Calculated properties

formula  space group  system  theory  remark  computed band-gap energy [eV]  measured
Sr3SSe2  P-3m1  -  M06-HF  -  7.72  -
AlGa2BSb3As  Pm  -  PBEsol  -  0.00  -
monoclinic Mg2C3  C2/m, #12  biaxial ε∥ = +3%, (100) plane  LDA  -  1.05  -
monoclinic Hg3Zn3S4Te2  Cm, #8  -  r2SCAN+D3(BJ)  -  0.44  -
trigonal Pb2GeSe2Te  P3m1, #156  constrained to the Pb2SnSe2Te lattice  CAM-B3LYP  doubtful: it relaxed to a cell whose proportions differ from the given one's by over 8%  3.49  -
tetragonal LiGaO2  I-42d, #122  -  HSE06  -  5.08  LiGaO2 (Pna21): band gap = 5.6 eV (powder, optical band gap)
trigonal CaNi2PdZn2  P-3m1, #164  -  LDA  -  0.00  -
orthorhombic Au4CuAl  Cmmm, #65  -  PBEsol  -  0.00  -
cubic InYCu4  F-43m, #216  -  HSE06  -  0.00  -
rhombohedral La2ScInO6  R-3, #148  -  PBEsol  -  4.32  -
orthorhombic LaAuOS  Cmme, #67  -  r²SCAN  -  1.26  -
trigonal GeSi2C3  P3m1, #156  -  HISS  -  2.91  -